DFT results

compound, space group, system, theory, result, lab value
WMoSe4, Cm, at 6 GPa, optPBE-vdW, computed minimum direct energy gap 1.212 eV, "WMoSe4 (alloy, P63/mmc) at ambient pressure: smallest direct gap 1.6 eV (80 K, reflectance)"
HfAl2Si, I4/mmm, -, DFT (r2SCAN), formation energy -0.41 eV per atom, -
Ga3AlN3P, R3m, +1% biaxial strain in the (0001) plane, MACE-MPA-0 (machine-learned potential), average volume per atom 13.7 Å³ per atom, -
GeSi9, R3m, -, DFT (r2SCAN), lattice constant a 3.864 Å; lattice parameter c 47.31 Å; volumetric mass density 2.650 g/cc; average nearest-neighbor distance 2.359 Å, -